When Cs2Sb (Pnma) is calculated with PBE0, the calculated minimum direct band gap is 1.36 eV.

When monoclinic Na2In2GeSe6 (Cc) (on the r2SCAN+rVV10 structure) is calculated with B3LYP, the calculated energy band gap is 2.71 eV. Measurements on it find a band gap of 2.47 eV (monoclinic).

When C40 TaSi2 (P6422) is calculated with rev-vdW-DF2, the lattice constant a is 4.796 Å and the lattice parameter c is 6.587 Å. Experiment gives it a = 4.773, c = 6.552 Å (CrSi2 type).

When cubic Au (Fm-3m) is calculated with r²SCAN+D4, the bulk modulus K is 162 GPa. In the lab, it shows a bulk modulus of 171 GPa (fcc, 298 K, from elastic constants).

We ran LAK on ZrSiS (P4/nmm) and found that its bulk modulus K is 123 GPa. Experiment gives ZrSiS (P4/nmm) a bulk modulus of 141 GPa (tetragonal PbFCl-type, high-pressure synchrotron XRD).

When trigonal Pb5Ge3O11 (P3) is calculated with PBE, the lattice constant a is 10.463 Å and the lattice parameter c is 10.944 Å. Experiment gives Pb5Ge3O11 (P3) a = 10.19, c = 10.624 Å (diffraction).

When FeSi2 (Cmce) is calculated with AM05, the volume is 12.1 Å3/atom. In experiments on it, the volume is 12.54 Å³/atom (diffraction).

When orthorhombic Zn2PN3 (Cmc21) is calculated with r2SCAN, the lattice constant a is 9.334 Å, the lattice constant b is 5.454 Å and the lattice parameter c is 4.937 Å. Experimentally, it has a = 9.378, b = 5.477, c = 4.924 Å (powder X-ray diffraction, on the paper's own axes).

When cementite-type Pd3Si is calculated with optB86b-vdW, the lattice constant a is 5.778 Å, the lattice constant b is 7.586 Å and the lattice parameter c is 5.305 Å. In the lab, Pd3Si (Pnma) shows a = 5.735, b = 7.555, c = 5.26 Å (diffraction, on the paper's own axes).

When kamiokite (Fe2Mo3O8) is calculated with r2SCAN, the net magnetic moment μ is 0.01 μB per atom.

When IrSi3 (P63mc) is calculated with BLYP, the volume is 17.1 Å3/atom. As measured, it has a volume of 13.57 Å³/atom (diffraction).

We ran r2SCAN on scheelite-type PbWO4 and found that its lattice constant a is 5.486 Å and its lattice parameter c is 12.036 Å. Experiment gives it a = 5.44, c = 12.01 Å (tetragonal).

When cubic RbMnF3 (on the r2SCAN+D4 structure) is calculated with HSE06 (remark: on the structure from r²SCAN+D4), the high-frequency relative permittivity is 2.27. Measurements on RbMnF3 (Pm-3m) find an electronic permittivity of 2.09 (single crystal, infrared reflectivity at room temperature).

We ran r²SCAN+D4 on full-Heusler Ni2HfSn (Fm-3m) and found that its lattice constant a is 6.213 Å. In the lab, it shows a = 6.24 Å (diffraction).

When CdCl2 (R-3m) is calculated with RPBE (remark: it relaxed far from the starting structure; without LO-TO splitting), the highest optical phonon frequency at Γ is 196 cm^-1.

When rock-salt CsF (Fm-3m) is calculated with LAK, the bulk modulus K is 31 GPa. Experiment gives it a bulk modulus of 25 GPa (295 K, average of room-temperature measurements in Landolt-Börnstein).

We ran RPBE on hexagonal Sc3In and found that its net magnetic moment μ is 0.39 μB per atom. As measured, Sc3In (P63/mmc) has a saturation moment per atom of 0.038 μB (approximate).

We ran HSE06 on delta-MoN (P63mc) and found that its volume is 9.8 Å3/atom. In the lab, MoN (P63mc) shows a volume of 10.01 Å³/atom (diffraction).

When NiTa2O6 (P42/mnm) is calculated with PBEsol, the spin magnetic moment μ_S on the nickel atom is 1.51 Bohr magnetons. As measured, it has an ordered moment of 1.6 μB (for Ni, 1.5 K, neutron powder diffraction).

When berthierite (FeSb2S4) is calculated with r²SCAN+rVV10 (remark: in its own antiferromagnetic order), the net magnetic moment μ is 0.00 μB per atom.

We ran PBEsol on Ba2GdNbO6 double perovskite (I4/m) (remark: of the electrons alone, at long wavelengths) and found that its n is 2.25 and its optical anisotropy Δn is 0.0264.

When Yb-211 (BaYb2CuO5) is calculated with r²SCAN+rVV10 (remark: in its own antiferromagnetic order), the net magnetic moment μ is 0.00 μB per atom.

We ran B3LYP on beta-Ge3N4 (P63/m) and found that its calculated energy band gap is 3.76 eV.

We ran MS2 on C15 ZrZn2 and found that its net magnetic moment μ is 0.33 μB per atom. As measured, it has a saturation moment per atom of 0.0567 μB.

When crocoite (PbCrO4) is calculated with r2SCAN, the bulk modulus K is 48 GPa. When it is measured, the bulk modulus is 57 GPa (powder, 295 K, X-ray diffraction in a diamond cell).

We ran PBEsol on tetragonal Ba2Cu3O4Cl2 (I4/mmm) and found that its lattice constant a is 5.467 Å and its lattice parameter c is 13.934 Å. As measured, it has a = 5.519, c = 13.834 Å (single crystal, single-crystal X-ray diffraction).

We ran HSE06 on rhombohedral LiNbO3 (R3c) (on the r2SCAN structure) (remark: on the structure from r²SCAN, of the electrons alone, at long wavelengths) and found that its n is 2.14 and its optical anisotropy Δn is 0.0620. As measured, it has a refractive index of 2.21 (at 1550 nm) and a size of the birefringence of 0.09 (single crystal, at 589 nm).

When NbSbO4 (Pna21) is calculated with RPBE (remark: of the electrons alone, at long wavelengths), the n is 2.35 and the optical anisotropy Δn is 0.0453. Experiment gives it a refractive index of 2.4588 (stibiocolumbite, at 589 nm, greatest principal value, natural mineral, may contain Ta).

When 211 MAX phase Nb2AlC is calculated with HSE06, the bulk modulus K is 184 GPa. Experiment gives it a bulk modulus of 165 GPa (sound velocities).

We ran BLYP on rhombohedral B4C and found that its static dielectric constant is 8.9. In experiments on it, the static permittivity is 10 (rhombohedral).

We ran r2SCAN on dimorphite (As4S3) and found that its modulus of elasticity in shear (isotropic) is 3.20 GPa, its aggregate Young's modulus is 8.14 GPa, its Poisson's ratio (polycrystalline average) is 0.270, its elastic tensor component C11 is 10.7 GPa, its elastic tensor component C12 is 4.2 GPa and its elastic tensor component C13 is 4.0 GPa.

We ran HSE06 on C15 ZrMo2 and found that its bulk modulus K is 208 GPa. Experimentally, it has a bulk modulus of 200.4 GPa (longitudinal and transverse sound velocities).